Calculated properties

Experimentally, Ca4PrO(BO3)3 (Cm) has a volume of 13.05 Å³/atom (296 K, diffraction). With RPBE, we obtain for Ca4PrO(BO3)3 (Cm, #8) an average volume per atom of 14 Å^3/atom. Experiment gives InTaO4 (P2/c) a bulk modulus of 179 GPa (wolframite). Calculations on wolframite InTaO4 with HSEsol yield an incompressibility of 202 GPa.